DFT results

orthorhombic perovskite SrHfO3 in Pnma / HSE06 / calculated band gap 5.8 eV; vs expt.: SrHfO3 (Pnma): band gap 6.1 eV (film, spectroscopic ellipsometry)